Calculated properties

According to DFT (PBEsol), an As-for-C substitution (next to 1 Si and 3 Ta) in trigonal TaSiC$_{2}$ [#156] (6.25% As doping) has a lattice constant a of 3.226 angstrom, a c-axis lattice parameter of 11.18 angstrom, an average distance from the impurity site to the 4 nearest atoms of 2.385 angstrom and a volume change per atom of 3.454 %.
According to rev-vdW-DF2, Ge2Sb2S5 [P-3m1] has a lattice constant a of 3.873 angstrom, a c-axis lattice parameter of 15.49 angstrom, a mass density of 4.531 g/cc, a mean distance to the closest neighbouring atom of 2.691 angstrom and a mean layer spacing of 15.49 angstrom.
At the DFT (r2SCAN) level, a Si-for-As substitution in rhombohedral SrCu$_{4}$As$_{2}$ [#166] (25% Si doping) shows a lattice constant a of 4.128 angstrom, a c-axis lattice parameter of 23.84 angstrom, an average distance from the impurity site to the 10 nearest atoms of 2.716 angstrom and a volume change per atom of -0.600 %.
At the DFT (PBE) level, a sheet of Bi2Te3 shows a lattice constant a of 4.417 angstrom, a b-axis lattice constant of 7.658 angstrom, a mean distance to the closest neighbouring atom of 3.116 angstrom, a vertical distance between the top and bottom atoms of 7.566 angstrom and an average distance d$_{avg}$ from Te to the 3 nearest atoms of 3.145 angstrom.
According to DFT (PBE), a Pb-for-K substitution in tetragonal KAlF$_{4}$ (potassium aluminum tetrafluoride) [#119] (on 1 of 8 sublattice sites) has a lattice constant a of 7.287 angstrom, a c-axis lattice parameter of 3.845 angstrom, an average distance from the impurity site to the 8 nearest atoms of 2.960 angstrom and a volume change per atom of 1.379 %.
At the DFT (PBEsol) level, O substituting for N (site 2 of 2) in β-Si3N4 [P63/m] (6.25% O) shows a lattice constant a of 7.580 angstrom, a c-axis lattice parameter of 2.967 angstrom, an average distance from the impurity site to the 3 nearest atoms of 1.802 angstrom and a volume change per atom of 0.648 %.
According to PBE+D3(BJ), orthorhombic MoReS$_{4}$ [#51] has a lattice constant a of 12.05 angstrom, a b-axis lattice constant of 3.107 angstrom, a c-axis lattice parameter of 5.441 angstrom, a mass density of 6.692 g/cc, a mean distance to the closest neighbouring atom of 2.386 angstrom and a mean layer spacing of 6.025 angstrom.
At the DFT (r2SCAN) level, triclinic GaAl$_{5}$P$_{4}$Sb$_{2}$ [#1] shows a lattice constant a of 4.017 angstrom, a b-axis lattice constant of 6.629 angstrom and a c-axis lattice parameter of 10.64 angstrom.
Measurements on LuNi2B2C (I4/mmm) find a = 3.464, c = 10.631 Å (diffraction). According to DFT (LDA), tetragonal LuNi$_{2}$B$_{2}$C (lutetium nickel borocarbide) [#139] has a lattice constant a of 3.402 angstrom, a c-axis lattice parameter of 10.38 angstrom, a mass density of 9.011 g/cc, a mean distance to the closest neighbouring atom of 1.819 angstrom and a minimum distance between any two atoms of 1.479 angstrom.
According to DFT (PBE), a P-for-C substitution in rhombohedral TiCrC$_{2}$ [#166] (on 1 of 14 sublattice sites) has a lattice constant a of 3.011 angstrom, a c-axis lattice parameter of 14.61 angstrom and an average distance from the impurity site to the 6 nearest atoms of 2.351 angstrom.
At the DFT (r2SCAN) level, InAlO3 [R32] shows a lattice constant a of 5.185 angstrom and a c-axis lattice parameter of 13.60 angstrom.
According to PBE+D3(BJ), monoclinic W$_{2}$NbS$_{4}$Se$_{2}$ [#8] has a lattice constant a of 12.27 angstrom, a b-axis lattice constant of 3.256 angstrom, a c-axis lattice parameter of 9.605 angstrom, a mass density of 7.435 g/cc, a mean distance to the closest neighbouring atom of 2.443 angstrom and a ∠(a, c) of the conventional cell of 119.6 deg.
At the DFT (PBEsol) level, tetragonal CoAl$_{2}$ [#139] shows a lattice constant a of 3.011 angstrom, a c-axis lattice parameter of 8.313 angstrom, a mass density of 4.976 g/cc, a mean distance to the closest neighbouring atom of 2.480 angstrom and a minimum distance between any two atoms of 2.480 angstrom.
According to DFT (PBE), Ca substituting for La in LaLuO2S [P3m1] (under +1.5% of biaxial strain in the (0001) plane (on the ordered crystal's own axes), 1 in 7) has a lattice constant a of 4.024 angstrom, a c-axis lattice parameter of 7.871 angstrom, an average distance from the impurity site to the 3 nearest atoms of 2.438 angstrom and a volume change per atom of -0.388 %.
According to DFT (PBEsol), a Sn-for-Al substitution in MgCu2-type cerium dialuminide (on 1 of 16 sublattice sites) has a lattice constant a of 7.905 angstrom, an average distance from the impurity site to the 6 nearest atoms of 2.874 angstrom and a volume change per atom of 1.615 %.
Measurements on WO3 (Pm-3m) find a = 3.772 Å (powder). At the DFT (PBE) level, ReO3-type tungstic oxide shows a lattice constant a of 3.821 angstrom.